| compound | symmetry | system | experiment | method | remark | result |
|---|---|---|---|---|---|---|
| TiHfGe2O8 | I-4 | - | - | r²SCAN+D3(BJ)-ATM | - | one-third of the trace of the high-frequency dielectric tensor 5.157; directionally averaged long-wavelength refractive index 2.271; birefringence Δn (ne − no) -0.090 |
| Cd2CaSr | Amm2 | - | - | DFT (PBEsol) | - | E_f -0.29 eV per atom |
| Cd2BeS3 | P3m1 | - | - | r2SCAN meta-GGA | without LO-TO splitting | maximum zone-center phonon frequency (no LO-TO splitting) 638 cm⁻¹ |
| CdKCsS2 | P3m1 | - | - | RS-DDH | - | calculated energy gap 1.94 eV |
| HfZrSe2Te2 | Cm | -1.5% biaxial strain in the (100) plane | - | r²SCAN+D3(BJ) | without LO-TO splitting | maximum zone-center phonon frequency (no LO-TO splitting) 235 cm⁻¹ |
| copper molybdate-III | - | biaxially strained by -3% in the (010) plane | unstrained CuMoO4 (P-1): volume 11.13 Å³/atom (diffraction) | HSE06 hybrid DFT | not the ground state | volume 11.1 A^3/atom |
| In2KCsO2 | Cm | - | - | HSE06 hybrid DFT | without LO-TO splitting | maximum zone-center phonon frequency (no LO-TO splitting) 398 cm⁻¹ |
| T′-La2CuO4 | I4/mmm | -2.25% biaxial strain in the (100) plane | - | HISS | - | lowest zone-centre optic mode frequency (negative when imaginary) 134.4 cm⁻¹ |
| InTi4C2P | P-6m2 | - | - | HSE06 hybrid DFT | - | near-Fermi-level density of states (DOS, window half-width ≈ 0.2 eV) 0.373 states/eV per atom |
| HgBeS2 | Pmc21 | - | - | DFT (PBEsol) | - | volume 18.9 A^3/atom |
| B2NP | P-4m2 | under uniaxial strain of -2% in the [001] direction | - | r²SCAN+D4 | - | volume 8.5 A^3/atom |
| TaZrTi2N4 | Pmm2 | - | - | HSE06 hybrid DFT | - | calculated energy gap 0.00 eV |
| K4HClBr2 | P2/m | +0.75% biaxial strain in the (001) plane | - | PET-MAD-S 1.6 (machine-learned potential) | - | strain energy 0.284 meV atom⁻¹; average in-plane normal stress (+ tensile, − compressive) 0.189 GPa |
| GaTi2N | R3m | in the unit cell of Ti2AlN | - | PBEsol+SOC | - | near-Fermi-level density of states (DOS, window half-width ≈ 0.2 eV) 0.470 states/eV per atom; ⟨vF⟩ 3.267 10⁵ m/s |
| Bi2S2Te | C2/m | +0.75% uniaxial strain along [100] | - | N12 | - | calculated energy gap 1.15 eV |
| zinc blende gallium arsenide | - | under uniaxial strain of +1.5% in the [001] direction | unstrained GaAs (F-43m): volume 22.59 Å³/atom (diffraction) | BLYP | - | volume 25.7 A^3/atom |